## Cs2MoSiN4 (F-43m)
HSE06 results
calculated direct band gap: 3.34 eV
calculated density: 5.27 g/cm3

## BiRuF6 (R-3)
HSE06 results
calculated direct band gap: 2.65 eV

## hexagonal BaNiO3 (barium nickelate) (P63cm)
HSE06 results
calculated direct band gap: 3.41 eV
calculated density: 6.10 g/cm3
decomposition energy ΔEd (compound minus competing phases): -12 meV atom⁻¹

## tetragonal AlAsO4 (aluminum arsenate) (I41md)
HSE06 results
calculated direct band gap: 3.04 eV
calculated Eg^SOC: 3.04 eV
calculated density: 5.16 g/cm3
decomposition energy ΔEd (compound minus competing phases): 72 meV atom⁻¹
experiment: AlAsO4 (trigonal, P3121): density = 3.25 g/cm³ (298 K)

## cubic barium zirconate (Pm-3m)
HSEsol results
calculated direct band gap: 4.94 eV
calculated Eg^SOC: 4.66 eV
calculated density: 6.37 g/cm3
decomposition energy ΔEd (compound minus competing phases): -49 meV atom⁻¹
experiment: smallest direct gap = 4.89 eV (cubic perovskite, UV-visible transmittance), band gap = 4.97 eV (powder, 295 K, diffuse reflectance), density = 6.26 g/cm³ (pycnometry)

## tetragonal CuGaSi2P4 (I-4)
HSE06 results
calculated direct band gap: 1.63 eV
calculated Eg^SOC: 1.63 eV
calculated density: 3.52 g/cm3
decomposition energy ΔEd (compound minus competing phases): -20 meV atom⁻¹

## AgAu4I4Cl (I212121)
HSEsol results
calculated direct band gap: 2.57 eV
calculated Eg^SOC: 2.31 eV
calculated density: 6.47 g/cm3
decomposition energy ΔEd (compound minus competing phases): 30 meV atom⁻¹

## monoclinic Na4MgWO6 (C2)
HSE06 results
calculated direct band gap: 5.07 eV